Simulation summary

compound  symmetry  case  theory  result  observed
Ag₃Ni₂O₄  P6₃/mmc  -  r2SCAN meta-GGA  number of electrons in occupied 4d states per Ag atom 9.8; occupied Ag 4d band center relative to the Fermi level -4.16 eV; number of electrons in occupied 3d states per Ni atom 8.1; occupied Ni 3d band center relative to the Fermi level -2.74 eV; number of electrons in occupied 2p states per O atom 5.0; occupied O 2p band center relative to the Fermi level -4.48 eV  -
ZnBeTe₂  Pna2₁  -  r2SCAN+rVV10  bulk-to-shear modulus ratio 1.73; longitudinal wave velocity 4.27 km s⁻¹; shear wave velocity 2.44 km s⁻¹; v_m 2.71 km s⁻¹; T_Debye 276 K; κ_ph,min 0.59 W/mK  -
CaPd₆Sn₄  P6̄m2  -  r2SCAN meta-GGA  density of states at the Fermi level with spin-orbit coupling 0.30 per eV per atom  -
SrBiO₃  C2/c  -  r2SCAN meta-GGA  atomic volume 15.6 Å³ per atom  SrBiO3 (P21/c): volume 15.38 Å³/atom (diffraction)
Ba₄Au₃Br  Cmmm  -  r2SCAN meta-GGA  optical absorption per unit volume of a small spherical particle in water between 400 and 700 nm 39 μm²/μm³; optical absorption per unit volume of a small spherical particle in water between 700 and 1350 nm 9.7 μm²/μm³  -
Sr₈Ga₁₆S₃₁  P1  -  r2SCAN meta-GGA  convex hull distance ΔE_hull 26 meV per atom; cohesive energy per atom 4.10 eV atom⁻¹; ρ 3.55 g/cm^3  -
SnSiP  Cmcm  -  r2SCAN+rVV10  average Bader volume of Sn 26.8 Å^3; average Bader volume of Si 14.7 Å^3; average Bader volume of P 26.7 Å^3  -
Cu₂IrGa  P4/mmm  193Ir Mössbauer parameters  r2SCAN meta-GGA  iridium isomer shift referenced to metallic iridium -0.81 mm/s  -
TiCoRhCu  Pmmm  -  r2SCAN meta-GGA  Fermi-level density of states 0.36 per eV per atom  -
CaCu₆Ge₂  P4/mmm  -  r2SCAN meta-GGA  ε′(633 nm) -7.2; imaginary part of the dielectric function at 633 nm 14  -
Au₂In₂Se₃S  C2  -  r2SCAN+rVV10  magnitude of the S quadrupole coupling constant 9.21 MHz; S NQR frequency ν_NQR (highest line) 4.77 MHz  -
ScNi2Zn2  C2/m  -  r2SCAN meta-GGA  interband part of Im ε(ω) at a photon energy of 3 eV 15; interband part of Im ε(ω) at a photon energy of 5 eV 6.9  -
Ba₂Ag₄AuZn₃  P4̄m2  -  r2SCAN meta-GGA  formation energy from the elements -0.25 eV atom⁻¹  -
Sc₂Hf₂Ag  I4/mmm  -  r2SCAN meta-GGA  optical absorption per unit volume of a small spherical particle in water between 400 and 700 nm 23 μm²/μm³; optical absorption per unit volume of a small spherical particle in water between 700 and 1350 nm 5.3 μm²/μm³  -
Y₆Rh₂Te₃S  C2/m  -  r2SCAN+rVV10  ω_p 2.36 eV; rms band velocity at the Fermi level 3.25 ×10⁵ m/s; product of electrical resistivity ρ and carrier mean free path λ 30.3 ×10⁻¹⁶ Ω m²; minimum plasma frequency 2.15 eV; maximum Drude plasma frequency 2.70 eV; ρλ product along the best axis 24.9 ×10⁻¹⁶ Ω m²  -
YSn  Cmcm  -  r2SCAN meta-GGA  average Bader volume of Y 18.2 Å^3; average Bader volume of Sn 36.9 Å^3  -